With PBEsol, we obtain for antifluorite Mg2C (under uniaxial strain of -1% in the [111] direction) a V/N of 13.2 Å3/atom.
With PBEsol, we obtain for intermetallic Ti3Ir (Immm) a V/N of 15.2 Å3/atom. In the lab, Ti3Ir (Pm-3n) shows a volume of 15.64 Å³/atom (diffraction).
With PBEsol, we obtain for SrCa5Pt3Li3 (Cm) (at 0.5 GPa) a V/N of 26.9 Å3/atom.
With PBEsol, we obtain for CdCu2SiS4 (Aem2) a V/N of 18.9 Å3/atom. Experiment gives CdCu2SiS4 (Pmn21) a volume of 19.24 Å³/atom (diffraction).
Calculations on Cd2BeSe2Te (P3m1) with MACE-MPA-0 (machine-learned potential) yield a V/N of 27.4 Å3/atom.
Calculations on Nb2Ge (I4/mmm) with PET-MAD-S 1.6 (machine-learned potential) yield a V/N of 17.3 Å3/atom.
Calculations on cesium tin bismuth bromide (CsSnBiBr6) (P-31c) with r2SCAN yield a V/N of 44.3 Å3/atom.
Calculations on intermetallic Sr2PtCu (P6_3/mmc) (under biaxial strain of -3% in the (0001) plane) with CHGNet 0.3.0 (machine-learned potential) yield a V/N of 31.6 Å3/atom.
With r²SCAN+rVV10, we obtain for intermetallic Rh2AgCu3 (P4/mmm) a V/N of 13.1 Å3/atom.
Calculations on manganese platinum germanide (MnPtGe) (P6_3/mmc) with PBEsol yield a V/N of 14.5 Å3/atom.
Calculations on ordered Ba0.8Ca0.2Te (R-3m) (under biaxial strain of -1.5% in the (0001) plane) with PBEsol yield a V/N of 39.0 Å3/atom.
Calculations on Ca3Cu2Hg2P4 (P-3m1) with vdW-DF2 yield a V/N of 22.3 Å3/atom.
Calculations on PbBPO5 (P3_121) (pressure: 3 GPa) with MS-B86bl yield a V/N of 11.9 Å3/atom. Experimentally, PbBPO5 (P3121) at ambient pressure has a volume of 11.55 Å³/atom (diffraction).
Calculations on Ga3PdPt2LaCa2 (Amm2) (pressure: 6 GPa) with MACE-MPA-0 (machine-learned potential) yield a V/N of 19.6 Å3/atom.
Calculations on lutetium copper oxide (Lu2CuO4) (I4/mmm) with PBEsol yield a V/N of 11.6 Å3/atom.
With rigid-ion Morse (force field), we obtain for tetragonal TiBaO3 (remark: doubtful) a V/N of 12.8 Å3/atom. In the lab, it shows a volume of 12.86 Å³/atom (diffraction).
Calculations on intermetallic RhRu7 (Fm-3m) with SevenNet-0 (machine-learned potential) yield a V/N of 14.0 Å3/atom.
With mBEEF, we obtain for intermetallic HfPd2 (I4/mmm) a V/N of 16.5 Å3/atom.
Calculations on Sb2Se3 (R-3m) (pressure: 2 GPa) with PET-MAD-S 1.6 (machine-learned potential) yield a V/N of 24.3 Å3/atom. Measurements on Sb2Se3 (Pnma) at ambient pressure find a volume of 26.92 Å³/atom (diffraction).
Calculations on intermetallic Ag8CuIn3 (P3m1) with r²SCAN+SOC yield a V/N of 18.8 Å3/atom.
Calculations on Zr3Ni4Ge2Si2 (Immm) (+1% biaxial strain in the (010) plane) with HSE06 yield a V/N of 14.6 Å3/atom.
Calculations on platinum zinc germanide (Pt2ZnGe2) (P-3m1) (pressure: 8 GPa) with HSE03 yield a V/N of 16.0 Å3/atom.
Calculations on Ga7InSe7S (P3m1) with r²SCAN+D3(BJ) yield a V/N of 24.7 Å3/atom.
With HSE06, we obtain for B6NP4As (P3m1) (pressure: 5 GPa) a V/N of 10.7 Å3/atom.